DFT results

compound & symmetry & system & method & result & measured \\
\hline
monoclinic lithium calcium gallium nitride (LiCaGaN$_2$) & No. 14 & arsenic replacing nitrogen (AsN) (site 2 of 2), 1 in 16 & HSE06 & computed largest gap near E$_F$ 3.003 eV; computed electronic gap between occupied and empty levels 3.003 eV & - \\
hexagonal Mg$_6$YAg$_4$ intermetallic & No. 187 & gold replacing magnesium (AuMg) (4-fold site), 1 in 18 & r2SCAN & a-axis lattice constant 8.547 Å; cell parameter along the c axis 3.657 Å; ⟨d$_{NN}$⟩ (dopant site, 4-fold coordination) 2.815 Å; volume change per atom -0.964 % & - \\
monoclinic Zn$_2$Cd$_3$Se$_2$Te$_3$ & No. 8 & gold replacing cadmium (AuCd) (next to 4 Se), 1 in 9 & HSE06 & computed largest gap near E$_F$ 1.321 eV; computed electronic gap between occupied and empty levels 0.000 eV & - \\
monoclinic Ti$_2$WSiC$_4$ & No. 6 & neutral vacancy on the carbon sublattice (VC) (next to 2 Si and 2 W), 32-atom cell, from the pure elements & PET-OMAD-S (machine-learned potential) & formation energy E$_f$ 1.54 eV & - \\
Ag2AuSn4 & C2/m & - & r2SCAN & a-axis lattice constant 7.782 Å; lattice parameter b 4.472 Å; cell parameter along the c axis 10.06 Å; crystallographic density D$_x$ 8.711 g/cc; average distance from each atom to its closest neighbor 2.837 Å; mean separation ⟨d⟩ between silver and its 8 closest neighbors 2.924 Å & - \\
orthorhombic yttrium scandium aluminum nitride (YSc$_4$AlN$_6$) & No. 47 & titanium replacing scandium (TiSc) (site 2 of 2), 1 in 8 & r2SCAN & a-axis lattice constant 3.142 Å; lattice parameter b 4.544 Å; cell parameter along the c axis 9.510 Å; ⟨d$_{NN}$⟩ (dopant site, 6-fold coordination) 2.144 Å; volume change per atom -2.021 % & - \\
Ni2B & Pnma & - & PBEsol & bulk modulus K 277 GPa & Ni2B (I4/mcm): bulk modulus = 236.8 GPa (powder, high-pressure X-ray diffraction) \\
BaCa2Mg & - & (110) film, about 12 Å thick (on the ordered crystal's own axes), with Li for the outermost Ca & PBEsol & average distance from each atom to its closest neighbor 3.288 Å; thickness between the outermost atoms 9.154 Å; d$_{NN}$ between a substituted site and the rest of the film 2.924 Å & - \\